IrRh2Co9 in P-62m, +0.75% biaxial strain in the (0001) plane
functional: PBEsol
spin polarization near the Fermi level: -29.53 %
largest single-site spin moment (m_max): 1.781 Bohr magnetons

wurtzite BN, +0.75% biaxial strain in the (0001) plane
functional: PBEsol
remark: without LO-TO splitting
top zone-centre optical mode: 1109 cm⁻¹
measured: unstrained BN (hexagonal, AA' stacking, P63/mmc): highest zone-centre phonon 1366 cm⁻¹ (Raman spectroscopy)